DFT results

Crystal, Symmetry, Case, experiment, Theory, Remark, Result
ScGaN2, P3m1, "(11-20) surface, 10.2 Å film", -, PBEsol, doubtful: it includes the strain energy of another functional's geometry, surface energy per unit area 1.49 J/m^2
TaW5, "P2/m, monoclinic", -, -, LDA, -, minimum interatomic distance 2.687 Å
Sn2CGe, "R3m, rhombohedral", "(11-20) facet, 3.9 Å film", -, LDA, -, valence band maximum below the vacuum level 4.66 eV
LaRu2As2, "I4/mmm, tetragonal", "neutral La antisite on the Ru site (La_Ru), 25-atom cell", -, r2SCAN, -, average outward breathing displacement of the defect's nearest neighbours 0.368 Å; maximum host-atom displacement 0.369 Å
ordered MoS0.5Se1.5, "Pmn2_1, orthorhombic", "two-dimensional (2D) nanosheet, 2 layers", -, rev-vdW-DF2, doubtful, valence band maximum below the vacuum level 5.72 eV
Ge2SbAuTe5, P3m1, -, -, PET-OMAD-S (machine-learned potential), -, cell volume per atom 26.5 A^3/atom
TiNbO4, "I-4m2, tetragonal", -, -, PBE, doubtful: it includes the strain energy of another functional's geometry, formation energy from the elements -2.77 eV atom⁻¹
CsCuCl2Br, Cmcm, "(100) surface, 14.5 Å film", -, r2SCAN+D3(BJ)-ATM, doubtful: it includes the strain energy of another functional's geometry, surface energy per unit area 0.22 J/m^2
antifluorite potassium hexachlororhenate(IV), -, -, "density = 3.34 g/cm³, a = 9.88 Å (K2PtCl6 type (J1_1))", PBE, not the ground state, ρ 3.156 g/cm3; nearest-neighbor distance averaged over all atoms 2.632 Å; cell length a 10.01 Å; mean nearest-neighbour (NN) separation for chlorine 2.371 Å
ordered In0.5Al0.5N, "P3m1, trigonal", "Sn at the In position (Sn_In) (site 3 of 3), 1 in 9", -, r2SCAN, -, cell length a 3.313 Å; c lattice constant 16.41 Å; average distance from the dopant site to its 4 nearest neighbors 2.076 Å; change in average atomic volume 0.469 %
LiAg3, "Pm-3m, cubic", -, -, PBEsol, -, cell volume per atom 16.0 A^3/atom
ordered Mg0.25Zn0.75O, "P3m1, trigonal", -, "Mg0.25Zn0.75O (alloy, P63mc): band gap = 3.83 eV (film, optical absorption)", PBE, -, calculated band-gap energy 1.16 eV
ordered Si0.5Ge0.5, "P1, triclinic", "In at the Si position (In_Si) (site 6 of 6), 1 in 24", -, r2SCAN, doubtful, substitutional energy 0.88 eV
ThTc2Si2, "I4/mmm, tetragonal", under +1.6% of biaxial strain in the (001) plane (on the ordered crystal's own axes), -, r2SCAN, -, D(E) averaged from about 0.4 eV below to about 0.4 eV above EF 0.828 states/eV per atom
Y6TaNbO14, "C2/m, monoclinic", -, -, PBE, -, ρ 5.812 g/cm3; nearest-neighbor distance averaged over all atoms 2.102 Å; cell length a 10.54 Å; unit-cell edge length b 7.447 Å; c lattice constant 7.509 Å; conventional unit-cell parameter β 90.02 degrees
1T-PtSe2, P-3m1, "neutral Pt vacancy, under -2% of biaxial strain in the (0001) plane, 27-atom cell, Se-rich", -, PBE+D3(BJ), -, defect formation energy 1.07 eV
AuAg, "R-3m, rhombohedral", "(10-11) facet, 5.0 Å film", -, EAM (force field), -, surface energy per unit area 1.03 J/m^2
HfSnSe2S2, "P1, triclinic", -, -, MACE-MPA-0 (machine-learned potential), -, modulus of rigidity (Hill average) 18.22 GPa; Hill-averaged Young's modulus 48.65 GPa; highest Γ-point phonon frequency of the simulation cell 305.1 1/cm; mixing energy relative to HfSnS4 and HfSnSe4 in the Pc structure 0.751 meV atom⁻¹; isotropic Poisson ratio (VRH) 0.335; polycrystalline longitudinal sound velocity 3.390 km s⁻¹
InGa2Al3As6, "Pm, monoclinic", -, -, TPSS, -, calculated widest band gap in the vicinity of the Fermi level 0.923 eV; calculated energy gap between occupied and unoccupied states 0.923 eV
TiGeSi, "F222, orthorhombic", "As at the Si position (As_Si), 1 in 12", -, PBEsol, -, substitutional energy -0.07 eV
Pb4SSe2Te, "Pmmm, orthorhombic", "As at the S position (As_S), 1 in 4", -, r2SCAN, -, cell length a 4.377 Å; unit-cell edge length b 6.238 Å; c lattice constant 8.805 Å; average distance from the dopant site to its 6 nearest neighbors 2.996 Å; change in average atomic volume -0.239 %
Cu3In2AlO6, -, "(100) film, about 14 Å thick (on the ordered crystal's own axes), with Se for the outermost O", -, PBEsol, -, electron work function 4.69 eV
theta-aluminium oxide, -, "(100) facet, 11.5 Å film", Al2O3 (phase not stated): mean surface energy = 0.905 J/m² (polycrystal), PBE+D4, doubtful: it includes the strain energy of another functional's geometry, surface energy per unit area 0.94 J/m^2
kotoite (Mg3B2O6), -, "neutral interstitial H (H_i), 44-atom cell", -, PBEsol, -, net spin magnetic moment per cell 1 μB; largest atomic spin magnetic moment 0.190 μB
indium(III) bromide, "C2/m, monoclinic", "two-dimensional (2D) nanosheet, 2 layers", -, HSE06@PBE, -, valence band maximum below the vacuum level 8.06 eV
TaMoS4, "P-6m2, hexagonal", "vanadium at the Mo position, under +1% of biaxial strain in the (0001) plane, 1 in 4", -, r2SCAN+rVV10, -, substitutional energy 0.03 eV
FePtNi6, Fm-3m, -, -, PET-OMat-S (machine-learned potential), -, cell volume per atom 11.6 A^3/atom
WMoSe2Te2, "P3m1, trigonal", -, -, HSE06, -, calculated widest band gap in the vicinity of the Fermi level 1.054 eV; calculated energy gap between occupied and unoccupied states 1.054 eV
monoclinic indium monoselenide, -, "two-dimensional (2D) nanosheet, 3 layers", "InSe (layered, R3m): electron affinity = 4.45 eV (few layers)", PBE+D3(BJ), -, electron affinity (EA) 4.13 eV
PbSiGe2, "Pmn2_1, orthorhombic", -, -, PBE, -, cell length a 4.193 Å; unit-cell edge length b 8.522 Å; c lattice constant 6.047 Å; ρ 5.848 g/cm3; nearest-neighbor distance averaged over all atoms 2.505 Å; minimum interatomic distance 2.421 Å
thallium bismuth sulfide, "R-3m, rhombohedral", -, band gap = 0.4 eV, HSE06@PBE, -, calculated band-gap energy 0.91 eV
BaCuTeF, P4/nmm, "(100) surface, 8.6 Å film", "bulk BaCuTeF (P4/nmm): band gap = 2.3 eV (298 K, bulk)", MS2, -, calculated band-gap energy 1.38 eV